| Compound | Symmetry | Case | Theory | Remark | Result | observed |
|---|---|---|---|---|---|---|
| ZnCoY2 | P4/mmm | neutral antisite Co on the Zn sublattice, 32-atom cell | r2SCAN meta-GGA | - | average DOS within approximately ±0.4 eV of the Fermi level 0.620 states/eV per atom; near-EF spin polarization 5.08 %; M_tot per cell 6.741 Bohr magnetons; largest local spin magnetic moment μ_spin 1.583 Bohr magnetons | - |
| Ga2Ba3Ge2(010) surface | Immm | 12.4 Å film | PET-OMat-S (machine-learned potential) | - | surface energy 0.57 J m-2 | - |
| InZn2LaMg | I-4m2 | - | r2SCAN meta-GGA | - | a-axis lattice constant 4.432 Å; cell parameter along the c axis 11.45 Å; density 6.037 g/cm^3; ⟨dNN⟩ 2.751 Å; closest atom–atom distance 2.436 Å | - |
| Zn2Ba2Se3S | Pm | - | HSE06 hybrid DFT | - | volume per atom 34.7 A^3/atom | - |
| chalcopyrite silver aluminum disulfide | I-42d | Ti substitutional on Ag, 1 in 10 | r²SCAN+D3(BJ)-ATM | doubtful: the run may have ended in a false, metastable or unconverged electronic or spin state | calculated energy gap between occupied and unoccupied states 0.000 eV | - |
| GdBaO2 | R-3m | - | HSE06 hybrid DFT | doubtful: it includes the strain energy of another functional's geometry | formation energy from the elements -2.73 eV/atom | - |
| Cd2ZnBeSeTe3 | Cm | - | HISS | - | effective mass of electrons 0.17 m₀ | - |
| Sr2V2O7 | C2/m | - | HISS+SOC | - | calculated Eg (direct) 5.932 eV | Sr2V2O7 (P-1): band gap 2.97 eV (powder, UV-visible absorption edge) |